Compound, Symmetry, Case, experiment, Functional, V/N [A^3/atom]
TaNb3Pd4, I4/mmm, -, -, SevenNet-0 (machine-learned potential), 16.6
Sc3SeP2, Immm, -, -, LDA, 18.1
In3Zr, #139, -, -, MS-PBEl, 22.3
AlRbPH, #186, (0001) in-plane biaxial strain of +1.5%, -, HSE06, 22.2
WMoSi3C5, R3m, -, -, HSE12s, 11.2
Mg2Hg2S3Se, R3m, -, -, SOGGA, 24.5
Pt7Ni, Fm-3m, -, -, r2SCAN, 14.9
Ta3NbPt, Cm, -, -, PBEsol, 16.9
NbS2F2, P-1, at 4 GPa, -, rVV10, 15.6
Mo5Sc, #12, pressure: 6 GPa, -, HSE06, 15.6
3R-TaS2, -, (0001) in-plane biaxial strain of -1%, unstrained TaS2 (Fmm2): volume = 35.06 Å³/atom (diffraction), rev-vdW-DF2, 18.8
Zn2NaCsP2, #99, -, -, B3PW91, 25.0